Computed values

Within HSE06, with r²SCAN's spin-orbit correction, orthorhombic Sb$_2$Se$_2$S [Pnma] (light: sun, lifetime: 1, gap: HSE06, bands: semilocal) is found to have a theoretical bandgap of the PV cell absorber of 1.50 eV. Experimentally, Sb2Se2S (alloy, Pnma) has a band gap of 1.25 eV (nanostructure, optical absorption).
Within r²SCAN+U, monoclinic MnF$_3$ [C2/c] is found to have a mass density of 3.67 g/cm³ and an energy relative to competing phases of -82 meV atom⁻¹. When MnF3 (C2/c) is measured, the density is 3.701 g/cm³ (monoclinic, VF3 type, powder, 291 K, X-ray diffraction).
Within r²SCAN, CoNb3S6 [P6322] is found to have a largest site-resolved magnetic moment of 2.09 μB, a magnetisation μ$_{0M}$ of 0.00 T, an absolute spin polarisation at the Fermi level of 0.00 % and a magnetic energy difference ΔE = E$_{other}$ − E$_{FM}$ (lowest-energy other order) of -10 meV per magnetic atom. Experimentally, it has an ordered moment of 1.64 μB (for Co, 10 K, powder neutron diffraction).
orthorhombic POClF$_2$ [Pnma] was studied in HSE06+D3, where its net magnetic moment μ equals 0.00 Bohr magnetons per atom.
orthorhombic MnFe$_2$ [Cmcm] was studied in r²SCAN, where its mass density equals 7.05 g/cm³, its energy relative to competing phases equals 161 meV atom⁻¹, its cohesive energy E$_c$ equals 4.03 eV atom⁻¹ and its density of states at the Fermi level equals 0.61 per eV per atom.
Within derived from DFT (r²SCAN), AgCuIn2S4 [I-42m] is found to have an E$_g$ (r2SCAN starting point of G0W0) of 0.35 eV.
Within r²SCAN, a hexagonal SrPd$_2$In(0001) slab [P6$_3$/mmc] is found to have a vacuum work function of 2.08 eV.
LiTaO2 [P63/mmc] was studied in r²SCAN, where its heat of formation equals -2.59 eV atom⁻¹.